DFT results

* VPdGa [P$\bar{6}$2m]: PBEsol compression modulus 180 GPa
* SnGe [P-3m1], at 1 GPa: r2SCAN cell length a 4.282 Å, cell length c 7.175 Å, mass per unit volume 5.578 g cm⁻³, average distance from each atom to its closest neighbor 2.609 Å, minimum first-shell coordination distance d$_{min}$ of Sn 2.643 Å, first-shell Sn bond distance (max.) 2.736 Å
* Mg$_3$ZnO$_4$ [Pmm2]: LC-ωPBE calculated minimum direct band gap 9.938 eV
* TaAu [P4/nmm], +1.2% uniaxial strain along [100]: r2SCAN frequency of the lowest Γ-point optical mode (negative values denote imaginary frequencies) 43.75 cm-1
* ScAgAu [I4mm]: LDA+SOC near-Fermi-level density of states (DOS, window half-width ≈ 0.2 eV) 0.384 states/eV per atom
* AlB$_4$P$_4$Sb [I$\bar{4}$]: PBEsol long-wavelength refractive index n$_∞$ averaged over polarisation directions 3.299
* chalcopyrite GaAlAs2 [I-42d]: r2SCAN average volume per atom 23 Å³ per atom
* Zr2HfC2N [P-3m1], on the lattice of Zr2NbC2N: AM05 calculated E$_{gap}$ 0.0 eV
* Sb$_3$S$_2$ [I4/mmm]: optB88-vdW average volume per atom 25 Å³ per atom
* zinc-blende BAs, +2% (110) biaxial strain: PET-OMat-S (machine-learned potential) (remark: without LO-TO splitting) highest optical phonon frequency at Γ 676 cm-1; vs experiment: unstrained BAs (zinc blende, F-43m): highest zone-centre phonon 698 cm⁻¹ (single crystal, 294 K, Raman spectroscopy)
* PdNiB$_2$ [Pmn2$_1$]: PBEsol near-Fermi-level density of states (DOS, window half-width ≈ 0.2 eV) 0.384 states/eV per atom, G$_{Hill}$ 81.62 GPa, VRH Young's modulus 221.3 GPa, Poisson's ratio (Hill) 0.356, polycrystalline P-wave velocity 6.521 km/s, polycrystalline transverse sound velocity 3.087 km/s
* ScAlF$_6$ [Fm$\bar{3}$m]: PBEsol (remark: doubtful) electron effective mass 6.02 mₑ
* SrZn2SnSi [I4mm], on the lattice of SrZn2GaSi: HSE06 near-Fermi-level density of states (DOS, window half-width ≈ 0.2 eV) 0.154 states/eV per atom
* Ba2H2O2ClBr [P3m1]: PBEsol (remark: without LO-TO splitting) highest optical phonon frequency at Γ 3635 cm-1
* Ag$_2$In [Cmcm], -1.5% (001) biaxial strain: r2SCAN (remark: doubtful: the k-mesh, or the interpolation on it, may be too coarse; without LO-TO splitting) highest optical phonon frequency at Γ 157 cm-1
* BaAgBi [P6$_3$/mmc]: PET-OMat-S (machine-learned potential) frequency of the lowest Γ-point optical mode (negative values denote imaginary frequencies) 20.83 cm-1
* zinc-blende GaN [F-43m], +3% shear strain between [110] and [001]: PBEsol+D3(BJ) (remark: without LO-TO splitting) highest optical phonon frequency at Γ 558 cm-1; vs experiment: unstrained GaN (F-43m): highest zone-centre phonon 552 cm⁻¹
* AgZnAlTe$_3$ [Cm]: r2SCAN electron effective mass 0.14 mₑ
* MgBi$_2$Te$_4$ [R$\bar{3}$m], [0001], [1$\bar{1}$00] shear strain component = +1.2%: SevenNet-l3i5+D3(BJ) (machine-learned potential) (remark: without LO-TO splitting) highest optical phonon frequency at Γ 186 cm-1
* La$_2$TaNb$_3$Au$_4$ [C222]: BLYP (remark: doubtful: it includes the strain energy of another functional's geometry) heat of formation -0.2 eV atom⁻¹
* Zn6SeSTe4 [No. 23], -2.4% biaxial strain in the (010) plane, other dimensions held: Stillinger-Weber (force field) (remark: doubtful: it relaxed to a cell whose proportions differ from the given one's by over 8%) frequency of the lowest Γ-point optical mode (negative values denote imaginary frequencies) 43.49 cm-1
* Ti$_4$Bi$_2$Sb$_5$As [Amm2], +2.4% (010) biaxial strain: PBEsol frequency of the lowest Γ-point optical mode (negative values denote imaginary frequencies) 62.40 cm-1
* MgYAg$_2$Si$_2$ [P$\bar{3}$m1]: PET-OMat-S (machine-learned potential) heat of formation -0.3 eV atom⁻¹
* In$_2$Ga$_3$NAs$_4$ [R3m], +3% (0001) biaxial strain: HSE06 elastic strain energy 19.86 meV/atom, mean biaxial stress (tension positive) 4.444 GPa